r2SCAN meta-GGA predicts that W2Mo2NbCrC6 in Cm has a volume of 10.3 Å³/atom.
PET-OMat-S (machine-learned potential) gives Sn2Cd3S3Se2 in R3m a volume of 30.8 Å³/atom.
r2SCAN-L gives IrCu in I41/amd a volume of 13.3 Å³/atom.
PET-OMat-S (machine-learned potential) predicts that MoNiCuAl in P4mm (-1% biaxial strain in the (100) plane) has a volume of 12.8 Å³/atom.
SevenNet-0 (machine-learned potential) predicts that B8N2AsP3Sb2 in C2 has a volume of 12.0 Å³/atom.
r2SCAN meta-GGA gives Ti3Cu2Ga3 in P-62m a volume of 14.9 Å³/atom.
optPBE-vdW gives MoCo4Al5 in P4/mmm (-1.2% biaxial strain in the (001) plane) a volume of 12.4 Å³/atom.
r2SCAN meta-GGA gives YScTi2V2Ir4 in C222 (-3% biaxial strain in the (001) plane) a volume of 17.7 Å³/atom.
PET-MAD-S 1.6 (machine-learned potential) gives Ta5Ga3 in I4/mcm a volume of 16.6 Å³/atom.
AM05 gives HgZnS2 in R3m a volume of 22.9 Å³/atom.
PET-MAD-S 1.6+D3(BJ) (machine-learned potential) predicts that C6H14O5 in C2 (at 3 GPa) has a volume of 6.7 Å³/atom.
HSE03 predicts that Ti3Mo5 in P4/mmm (+1.2% biaxial strain in the (110) plane) has a volume of 15.7 Å³/atom.
MACE-MPA-0 (machine-learned potential) gives UNiAs2 in P4/nmm (remark: not the ground state) a volume of 18.0 Å³/atom.
DFT (PBEsol) gives Ca4AgO5 in I4/m a volume of 13.3 Å³/atom.
HSE06 hybrid DFT gives Ta6NiPt in Pm-3 a volume of 16.7 Å³/atom.
SOGGA gives AgCuZnGeTe4 in I-4 a volume of 27.7 Å³/atom.
r2SCAN+D3(BJ) predicts that SnZrSe2Te2 in Cm (-2.4% biaxial strain in the (100) plane) has a volume of 28.6 Å³/atom.
MACE-MPA-0+D3(BJ) (machine-learned potential) predicts that SnZrO3 in P4mm (-0.5% uniaxial strain along [110]) has a volume of 14.9 Å³/atom.
HSE06+D3 predicts that C6H2Ga2Cl2O4 in P-1 (-0.8% uniaxial strain along [100]) has a volume of 13.2 Å³/atom.
r2SCAN meta-GGA predicts that Hf5Fe in C2/m (+0.5% uniaxial strain along [001]) has a volume of 19.9 Å³/atom.
r2SCAN meta-GGA gives TaRh in P2_1/m a volume of 15.8 Å³/atom.
DFT (PBEsol) predicts that Al5Sb3Se3 in Pmm2 (+1.6% uniaxial strain along [010]) has a volume of 28.3 Å³/atom.
DFT-LDA predicts that In3S in Imm2 (remark: doubtful: it relaxed to a cell whose proportions differ from the given one's by over 8%) has a volume of 24.4 Å³/atom.
SevenNet-l3i5 (machine-learned potential) gives Nb3Si5C8 in P3m1 (at 6 GPa) a volume of 11.5 Å³/atom.
r2SCAN meta-GGA predicts that CdZrO3 in Pnma (at 5 GPa) has a volume of 12.4 Å³/atom.
SCAN+rVV10 gives MgAl2SnO6 in P-3m1 (at 1.5 GPa) a volume of 10.8 Å³/atom.
DFT-LDA gives Mn2RuAuSb2 in P-4m2 a volume of 19.0 Å³/atom.
When MoNi3 (Pmmn) is measured, the volume is 11.90 Å³/atom (diffraction). r2SCAN meta-GGA predicts that MoNi3 in P63/mmc has a volume of 11.6 Å³/atom.
r2SCAN meta-GGA predicts that Ti6PtIn in Pm-3 (at 6 GPa) has a volume of 16.1 Å³/atom.
MACE-MPA-0 (machine-learned potential) predicts that Na2CuSnCl6 in R3 (at 0.5 GPa) has a volume of 24.7 Å³/atom.
DFT (PBEsol) predicts that MgHfRh4Zn2 in P4/mmm (P4/mmm order with 100% unlike pairs) has a volume of 14.3 Å³/atom.
DFT (PBEsol) predicts that MgGeP2 in I-42d has a volume of 22.0 Å³/atom.